With HSE06+D3, we obtain for BeSnSb2 [I-42d] a theoretical electronic band gap of 0.47 eV. Calculations on Sr14Nb6O29 [P1] with HSE06 hybrid DFT yield a theoretical electronic band gap of 5.07 eV. Calculations on Bi2Sn3Se6 [R-3m] with HSE06 hybrid DFT yield a theoretical electronic band gap of 0.43 eV. With DD-r2SCANH with spin-orbit coupling, we obtain for ordered HfSe1.5S1.5 [Pm] a theoretical electronic band gap of 1.43 eV. Calculations on Ca8Fe5Al3O20 [P1] with r2SCAN+U yield a theoretical electronic band gap of 2.47 eV. With GW (G0W0 from r2SCAN), we obtain for Zn4O(AsO4)2 [P21/c] (start: r²SCAN) a theoretical electronic band gap of 4.65 eV. Calculations on BiMnVO5 [P-1] with r2SCAN+U yield a theoretical electronic band gap of 2.14 eV. As measured, it has a band gap of 1.8 eV (powder, diffuse reflectance). Calculations on LaPr3Ga4O12 [Pm] with DD-r2SCANH (remark: 4f levels left out) yield a theoretical electronic band gap of 6.47 eV. With HSE06+D3, we obtain for ordered ZnTe0.5Se0.5 [R3m] a theoretical electronic band gap of 1.58 eV. Experiment gives ZnTe0.5Se0.5 (alloy, F-43m) a band gap of 2.12 eV. With r2SCAN meta-GGA, we obtain for Li2PbSiS4 [I-42m] a theoretical electronic band gap of 2.65 eV. Experimentally, Li2PbSiS4 (I-42m) has a band gap of 2.51 eV (tetragonal). Calculations on Cs2Pd3Se4 [Fmmm] with HSE06 hybrid DFT yield a theoretical electronic band gap of 1.88 eV. Calculations on BaSrPb2O6 [Pmc21] with HSE06 hybrid DFT yield a theoretical electronic band gap of 1.09 eV. Calculations on HgGa2Se3 [P21/m] with DD-r2SCANH with spin-orbit coupling yield a theoretical electronic band gap of 2.48 eV. With r2SCAN+rVV10, we obtain for KBiCu2S3 [P-1] a theoretical electronic band gap of 0.77 eV. Calculations on Cs6VF12 [R-3] with HSE06 hybrid DFT yield a theoretical electronic band gap of 0.00 eV. With r2SCAN meta-GGA, we obtain for KGaTe [Imma] a theoretical electronic band gap of 0.00 eV. Calculations on Zn2GeSe4 [I-42m] with HSE06 hybrid DFT yield a theoretical electronic band gap of 2.53 eV. With HSE06 hybrid DFT, we obtain for BaCa2MgSi2O8 [P-3] a theoretical electronic band gap of 6.95 eV. Calculations on BiSb3Te6 [Pm] with HSE06 hybrid DFT yield a theoretical electronic band gap of 0.55 eV. As measured, BiSb3Te6 (alloy, R-3m) has a band gap of 0.17 eV (FTIR absorption edge). With r2SCAN0, we obtain for Rb3TlBe2F8 [P-3m1] a theoretical electronic band gap of 7.20 eV. Calculations on LiMnCl3 [C2/m] with r2SCAN+U+rVV10 yield a theoretical electronic band gap of 4.34 eV. With r2SCAN0, we obtain for Sr3Nd4O9 [Cc] (remark: 4f levels left out) a theoretical electronic band gap of 6.49 eV. Calculations on MgCdGe2As4 [I-4] with HSE06 hybrid DFT yield a theoretical electronic band gap of 1.11 eV. Calculations on Ti6RhGa5 [P4/mmm] with r2SCAN meta-GGA yield a theoretical electronic band gap of 0.00 eV.